Computed values

| compound | space group | case | functional | remark | average volume per atom [Å³/atom] | expt. |
|---|---|---|---|---|---|---|
| Hf₄Mg₃N₃Zr₂ | #2 | - | HSE06 | - | 17.5 | - |
| Al₅PtTi | #123 | - | r2SCAN | - | 16.3 | - |
| BaLi₂O₄Ti | #121 | +0.75% uniaxial deformation along [001] | r2SCAN | - | 13.3 | - |
| CaCdNaP | #216 | - | PBEsol | - | 22.4 | - |
| Sb2BiPTe2Se4 | Cm | - | LDA | - | 27.1 | - |
| ZnMoN2 | P63mc | - | r2SCAN | - | 10.5 | - |
| Li2TeI6 | R-3 | - | HSE06+D3 | - | 35.9 | - |
| hcp silver | - | +2% (11-20) biaxial strain | PBEsol | - | 17.1 | unstrained Ag (P63/mmc): volume 17.81 Å³/atom (diffraction) |
| AuInGa2 | P4/mmm | - | vdW-DF2 | doubtful: it relaxed to a cell whose proportions differ from the given one's by over 8% | 25.9 | - |
| InPtZr | #216 | - | PET-OMAD-S (machine-learned potential) | - | 21.5 | - |
| Na2SnGeCl6 | R3 | -1% uniaxial strain along [1-100] | PBEsol | - | 27.6 | - |
| ordered Hg₀.₂Zn₀.₈S | #82 | +0.8% (001) biaxial strain | Stillinger-Weber (force field) | - | 20.9 | - |
| Au₂Bi₂CsK₂Rb | #6 | - | r2SCAN | - | 39.2 | - |
| CsKNb₂O₆ | #160 | - | optPBE-vdW | - | 14.5 | - |
| Au₄BiIn₄Sb₃ | #215 | - | r2SCAN-L | - | 26.2 | - |
| Al₂AsInP₂ | #44 | - | PET-OMat-S+D3(BJ) (machine-learned potential) | - | 22.6 | - |